Simulation summary

## Sc2TcSi2 in P4/mbm, tetragonal
DFT (r2SCAN) results
bulk modulus K: 140 GPa

## Au7ZnAl2 in I4/mmm, tetragonal
DFT (r2SCAN) results
bulk modulus K: 127 GPa

## C15 ZrFe2 in Fd-3m
DFT (r2SCAN) results
bulk modulus K: 135 GPa
observed: bulk modulus 129 GPa (polycrystal, sound velocities)

## GaAl3O6 in P-1, triclinic
DFT (r2SCAN) results
bulk modulus K: 199 GPa

## PrMg2Ni8Pd in R-3m
DFT (r2SCAN) results
bulk modulus K: 140 GPa

## Mg3Pd4Sb in R-3m
r²SCAN+rVV10 results
bulk modulus K: 116 GPa

## Ti6BN3 in P2_1/m, monoclinic
DFT (r2SCAN) results
bulk modulus K: 210 GPa

## BaPd2Ga3 in P6/mmm, hexagonal
DFT (r2SCAN) results
bulk modulus K: 84 GPa